* La2RuZn4 (space group P4/nmm), (100) surface, 7.1 Å film: r²SCAN vacuum work function 3.69 eV
* orthorhombic FeNiB (space group No. 62), Ga_B center, 25% Ga-doped: HSE06 electronic DOS in a window of about ±0.4 eV centered on the Fermi energy 0.215 states/eV per atom, near-E_F spin polarization -31.21 %, net spin magnetisation per cell 11.86 μB, maximum site-projected spin moment 3.133 μB
* MgB4 (space group Pnma), Co substituting for B (4-fold site), 1 in 32: r²SCAN length of lattice vector a 5.728 angstrom, lattice parameter b 4.380 angstrom, length of lattice vector c 7.278 angstrom, average bond length at the dopant site (4 nearest neighbors) 1.921 angstrom, ΔV_atom/V_atom 2.777 %
* rhombohedral Ta2V3Mo (space group No. 166), Nb_V center, substitution level 1/12: r²SCAN+rVV10 energy of substitution 0.61 eV
* rhombohedral RbCrSe2 (space group No. 160), (11-20) surface plane, 7.6 Å slab: HSE06 maximum site-projected spin moment 3.297 μB
* orthorhombic InGaSe2 (space group No. 44), ultrathin sheet, 2-layer-thick film: rev-vdW-DF2 CBM depth below vacuum 4.72 eV
* orthorhombic FeAl3Si2 (space group No. 60), Ga_Al center (10-fold site), substitution level 1/12: rMS-RPBEl energy of substitution 0.19 eV
* rhombohedral Ba2AuO2F (space group No. 166): SevenNet-0+D3(BJ) (machine-learned potential) atomic volume 23.1 Å3/atom
* monoclinic HgZn2Te3 (space group No. 6), neutral V_Zn center (site 3 of 4), calculated in a cell of 24 atoms: r²SCAN mean outward NN displacement Δr around the defect -0.151 angstrom, maximum displacement of a host atom from its unrelaxed position 0.198 angstrom
* hexagonal MgCu2In (space group No. 194), (11-20) surface plane, 10.9 Å slab: r²SCAN+D3(BJ)-ATM E_surf 1.34 J/m2
* orthorhombic Sn3SiO8 (space group No. 71): TASK m_e* 0.29 mₑ
* tetragonal FeCo5 (space group No. 123), (110) surface plane, 3.5 Å slab: MEAM (force field) E_surf 2.04 J/m2
* RhPCl2, Si_P center in a sheet, substitution level 1/9: r²SCAN net spin magnetisation per cell 1 μB, maximum site-projected spin moment 0.192 μB
* Mo3ReS4Se4 (space group Pmm2): GFN1-xTB (tight binding) (remark: doubtful: it relaxed to a cell whose proportions differ from the given one's by over 8%) electronic DOS in a window of about ±0.4 eV centered on the Fermi energy 0.252 states/eV per atom
* Sn2Pt2S5Se3 (space group Pm), neutral S vacancy (site 5 of 5), 24-atom cell, from the pure elements: r²SCAN+D3(BJ) ΔE_f 2.37 eV
* rhombohedral BaIrNiZn (space group No. 160), (11-20) surface plane, 4.3 Å slab: r²SCAN electronic DOS in a window of about ±0.2 eV centered on the Fermi energy 0.654 states/eV per atom
* Ga3AlPAs3 (space group P3m1): TASK calculated minimum direct energy gap 1.772 eV
* tetragonal HfSiC2 (space group No. 115), neutral V_Hf center, calculated in a cell of 32 atoms: r²SCAN calculated widest band gap in the vicinity of the Fermi level 0.986 eV, calculated energy gap between occupied and unoccupied states 0.986 eV
* TaNiGe (space group Pnma), (100) surface, 6.2 Å film: N12 (remark: doubtful: it includes the strain energy of another functional's geometry) E_surf 2.99 J/m2
* RhPt2B (space group Pmmn), (100) surface, 4.2 Å film: SG4 (remark: doubtful: it includes the strain energy of another functional's geometry) E_surf 2.57 J/m2
* hexagonal Pt2B (space group No. 194), Fe_Pt center, substitution level 1/16: PBEsol energy of substitution 0.46 eV
* CrCo2Ge Heusler alloy, (110) surface plane, 8.0 Å slab: r²SCAN net spin moment 1.01 μB/atom
* rhombohedral TiAgAl3 (space group No. 160): r²SCAN length of lattice vector a 2.890 angstrom, length of lattice vector c 33.98 angstrom
* cubic Ca6Si2NF (space group No. 225): LDA bulk elastic modulus 61 GPa
* tetragonal Ag2Cu3 (space group No. 123): HSE06 (remark: doubtful: it includes the strain energy of another functional's geometry) E_f 0.06 eV/atom
* tetragonal Ti4Ru2NiPtBi4 (space group No. 82): r²SCAN E_f -0.43 eV/atom
* B2 PtAl: vdW-DF-cx (remark: doubtful: it includes the strain energy of another functional's geometry) E_f -0.93 eV/atom; vs measured: PtAl (P213): formation enthalpy = -199.9 kJ/mol, or -1.036 eV/atom (quoted from the de Boer and Pretorius compilations)
* hexagonal Hf5Ir3 (space group No. 193), Sc_Hf center (8-fold site), substitution level 1/20: PBEsol electronic DOS in a window of about ±0.4 eV centered on the Fermi energy 0.848 states/eV per atom
* B2 NiAl, Hf_Al center, 12.5% Hf-doped: BEEF-vdW electronic DOS in a window of about ±0.4 eV centered on the Fermi energy 0.499 states/eV per atom
* monoclinic Pb7S3Se4 (space group No. 12): PET-OMAD-S (machine-learned potential) lowest optical-branch frequency at the BZ center (negative for an imaginary mode) 29.96 cm-1
* monoclinic AlNbO4 (space group C2/m), (110) surface, 3.6 Å film: LDA (remark: doubtful: it includes the strain energy of another functional's geometry) E_surf 1.06 J/m2
* rhombohedral Cd3HgS2Se2 (space group No. 160): r²SCAN+D4 (remark: doubtful: it includes the strain energy of another functional's geometry) E_f -0.65 eV/atom